DFT results

crystal  space group  system  method  remark  result  observed
cubic NdCu₂In (110)  Fm-3m, #225  4.7 Å slab  PBEsol+SOC  -  workfunction 2.81 eV  -
monoclinic Ga₅AlN₃P₃  Cm, #8  neutral Ga vacancy (next to 1 N), simulation box of 36 atoms  DFT (r2SCAN)  doubtful: the result may have an error that comes from the set-up or the analysis  average outward relaxation of the first-neighbor shell around the defect 0.309 Å  -
wolframite-type MgMoO₄  -  -  TASK  -  theoretical band gap E_g 3.43 eV  MgMoO4 (C2/m): optical gap 4.97 eV (the energy at which the edge's Urbach tails converge, from 100 to 500 K, by optical absorption, on a single crystal)
W2Si  Fddd  (010) surface, 4.2 Å film  hybrid DFT (HSE06)  -  electronic density of states near the Fermi level (within about 0.2 eV) 0.390 states/eV per atom  -
Sc3SiN  P4/mbm  (100) surface, 9.1 Å film  hybrid DFT (HSE06)  doubtful: it includes the strain energy of another functional's geometry  surface formation energy 1.40 J m-2  -
L12 TaCo₃  -  substitutional Au on the Co site, site fraction 1/24  DFT (PBEsol)  -  electronic density of states near the Fermi level (within about 0.4 eV) 1.027 states/eV per atom  -
BaMg2Ag2Ga2  R-3m  In substituting for Ga, 1 in 8  DFT (PBEsol)  -  substitutional energy 0.10 eV  -
AuCu₂In₄  -  (100) slab, thickness ≈ 11 Å, indices referred to the ordered cell, Sn substituted for the outermost In  optB88-vdW  -  workfunction 4.53 eV  -
orthorhombic Sc₈BiSbSe₆  Cmmm, #65  -  hybrid DFT (HSE06)  -  electronic density of states near the Fermi level (within about 0.4 eV) 0.433 states/eV per atom  -
IrNiGe2Si2  R-3m  neutral Ni vacancy, 24-atom cell  DFT (LDA)  -  electronic density of states near the Fermi level (within about 0.4 eV) 0.313 states/eV per atom  -
CaMgSn6  P4/mmm  neutral Ca vacancy, 32-atom cell, from the pure elements  DFT (r2SCAN)  -  defect formation enthalpy ΔH_f 1.93 eV  -
orthorhombic CaZrF₆  Cmme, #67  neutral Ca vacancy, 32-atom cell, chemical potentials of the pure elements  PET-OMat-S (machine-learned potential)  -  defect formation enthalpy ΔH_f 13.79 eV  -